[r2SCAN] MgAgSb (Cmcm): E_form = -0.19 eV/atom
[r2SCAN] AuKTe (R32, no. 155): ρ = 6.00 g/cc
[r2SCAN] GaCuS2 (P-42c, no. 112): net magnetization = 0.00 μB/atom
[BEEF-vdW] Ti3N4 (C2/m, no. 12), compare: mixture: E_f (BEEF-vdW) = -1.331 eV/atom, BEEF-vdW ensemble standard deviation of the formation energy = 0.227 eV/atom, uncertainty in the energy above the competing-phase mixture = 74 meV atom⁻¹, ensemble probability of stability against decomposition into its competing phases = 12 %
[G₀W₀@r2SCAN] MoWSe2S2 (P-6m2, no. 187): G0W0-corrected r2SCAN minimum direct band gap = 1.45 eV, Eg,dir − Eg (G0W0 on r2SCAN) = 0.19 eV [experiment: MoWSe2S2 (alloy, P63/mmc): optical gap 1.74 eV (nanostructure, UV-Vis absorbance)]
[r2SCAN] InCo3Sc2 (P63/mmc, no. 194): net magnetization = 0.64 μB/atom
[r2SCAN+rVV10] CrLuSe3 (R3c, no. 161): E_form = -1.36 eV/atom
[PBE] LiMnGe (F-43m): cell volume per atom = 17.5 A^3/atom